Simulation summary

| compound | space group | case | theory | result | lab value |
|---|---|---|---|---|---|
| SnGeO4 | F-43m | - | HSE06@PBE | calculated minimum direct band gap 3.674 eV | - |
| Ga6In6TeS2Se9 | #157 | +3.6% biaxial strain in the (0001) plane, other dimensions held | PBE+D3(BJ) | average nearest-neighbor distance ⟨d_NN⟩ 2.589 Å; shortest In–neighbor distance in the first coordination shell 2.547 Å; longest In–X distance (X = first-shell neighbor) 2.832 Å | - |
| In7P4As3 | #160 | - | PET-OMat-S (machine-learned potential) | volume per atom 27.8 A^3/atom | - |
| RuIrCu6Al8 | Cmmm | +1% uniaxial strain along [100] | r²SCAN | density of electronic states g(E) within roughly 0.4 eV on either side of the Fermi level 0.280 states/eV per atom | - |
| cubic PbHfO3 | Pm-3m | started as Pmmm | PBE | E − E(Pm-3m) 0.00 meV per atom; ν_VRH 0.279; v_L (polycrystal) 5.312 km s⁻¹; polycrystalline transverse sound velocity 2.942 km s⁻¹; Debye temperature from elastic constants 400.3 K | - |
| rutile SnO2 | #136 | - | PET-MAD-S 1.6 (machine-learned potential) | G_Hill 98.51 GPa; isotropic Young's modulus in the Voigt–Reuss–Hill (VRH) scheme 254.1 GPa | shear modulus 101.8 GPa (cassiterite (rutile structure), 298 K, isotropic average), Young's modulus 263 GPa (298 K) |
| Zn3ScB | #221 | - | PBEsol | volume per atom 14.3 A^3/atom | - |
| Rb2S3 | Cmc21 | - | GLLB-SC | effective mass of electrons 0.74 m0 | - |
| AlGaIn2O6 | #187 | - | HSE06 | calculated minimum direct band gap 3.530 eV | - |
| Ag3InO2 | #67 | - | r²SCAN | density of electronic states g(E) within roughly 0.4 eV on either side of the Fermi level 0.109 states/eV per atom | - |
| GaCaN | #129 | - | PBE | density of electronic states g(E) within roughly 0.2 eV on either side of the Fermi level 0.146 states/eV per atom | - |
| ZrGa2-type Al2Ti | - | - | LDA | volume per atom 15.2 A^3/atom | volume 16.09 Å³/atom (diffraction) |